Computed values

Within DFT-PBEsol, FePt2Ni9 (P4/mmm) (+1% biaxial strain in the (110) plane) is found to have a volume of 11.5 A^3/atom.
Cs2PbZnBr6 (Pmm2) was studied in DFT-r2SCAN, where its volume equals 37.1 A^3/atom.
Cs3Sb2I9 (P-3m1) was studied in PBE+D4, where its volume equals 46.5 A^3/atom. Experiment gives it a volume of 45.73 Å³/atom (diffraction).
orthorhombic Li2Ni3C2 (#55) was studied in DFT-PBE, where its volume equals 8.9 A^3/atom.
In2SSe2 (P3m1) (at 1.5 GPa) was studied in PBE+D4, where its volume equals 23.8 A^3/atom.
tetragonal LaNiBN (#129) (biaxially strained by +0.8% in the (110) plane) was studied in DFT-PBEsol, where its volume equals 12.8 A^3/atom. In the lab, unstrained LaNiBN (P4/nmm) shows a volume of 13.29 Å³/atom (diffraction).
Within PET-OMat-S (machine-learned potential), orthorhombic EuZnSi (#71) (biaxially strained by -1.6% in the (100) plane) is found to have a volume of 21.6 A^3/atom. When unstrained EuZnSi (P63/mmc) is measured, the volume is 23.02 Å³/atom (diffraction).
rhombohedral Ca2LaRuO6 (#148) was studied in RPBE (remark: not the ground state), where its volume equals 14.7 A^3/atom.
cubic RbMnF3 (biaxially strained by +2.4% in the (001) plane) was studied in CHGNet 0.3.0+D3(BJ) (machine-learned potential), where its volume equals 16.1 A^3/atom.
Within DFT-PBEsol, monoclinic SnZn4SeTe4 (#8) is found to have a volume of 26.0 A^3/atom.
Within MS2, NaTl-type LiAl (12 GPa) is found to have a volume of 13.4 A^3/atom.
La2Co3AuSi4 (P-4m2) was studied in DFT-r2SCAN (remark: doubtful), where its volume equals 17.0 A^3/atom.
rhombohedral KO3Br (#160) was studied in PET-OMat-S (machine-learned potential), where its volume equals 18.9 A^3/atom. Experimentally, it has a volume of 16.95 Å³/atom (diffraction).
orthorhombic Co4HfNbSi4 (#65) was studied in MACE-MPA-0 (machine-learned potential), where its volume equals 13.0 A^3/atom.
hexagonal GeSiO4 (#173) (uniaxial strain ε = -1.5% along [0001]) was studied in PET-OMAD-S (machine-learned potential), where its volume equals 16.6 A^3/atom.
hexagonal NbC (#186) was studied in DFT-PBEsol, where its volume equals 13.8 A^3/atom. Experiment gives NbC (Fm-3m) a volume of 11.16 Å³/atom (diffraction).
Within DFT-PBE, fluorite CdF2 is found to have a volume of 13.8 A^3/atom. In the lab, it shows a volume of 13.03 Å³/atom (diffraction).
orthorhombic Hf2SnSiO8 (#35) was studied in DFT-r2SCAN, where its volume equals 11.1 A^3/atom.
Within CHGNet 0.3.0 (machine-learned potential), C11b Cr2Al is found to have a volume of 12.6 A^3/atom.
orthorhombic AuHgPb8 (#21) (biaxially strained by -3% in the (010) plane) was studied in MACE-MPA-0 (machine-learned potential), where its volume equals 30.8 A^3/atom.
Within DFT-PBEsol, B2 RhAl (#221) (2.5 GPa) is found to have a volume of 13.0 A^3/atom.
rhombohedral Cd3Zn2O5 (#166) (uniaxial strain ε = -1% along [0001]) was studied in PET-MAD-S 1.6 (machine-learned potential), where its volume equals 11.6 A^3/atom.
orthorhombic SnGeSi2O8 (#71) was studied in PBE+U, where its volume equals 9.8 A^3/atom.
Ti2N2ClBr (Pmm2) (-1.5% biaxial strain in the (001) plane) was studied in MACE-MPA-0+D3(BJ) (machine-learned potential), where its volume equals 17.0 A^3/atom.